DFT results

## tausonite (strontium titanate), under biaxial strain of -1.5% in the (111) plane
HSE06 results
calculated direct gap Eg,dir: 3.652 eV
lab value: unstrained SrTiO3 (cubic perovskite, Pm-3m): smallest direct gap = 3.77 eV (single crystal, 300 K, spectroscopic ellipsometry)

## zinc-blende GaP (F-43m)
HSE06+D3(BJ) results
calculated bandgap energy: 2.28 eV
lab value: band gap = 2.35 eV (zincblende, 0 K)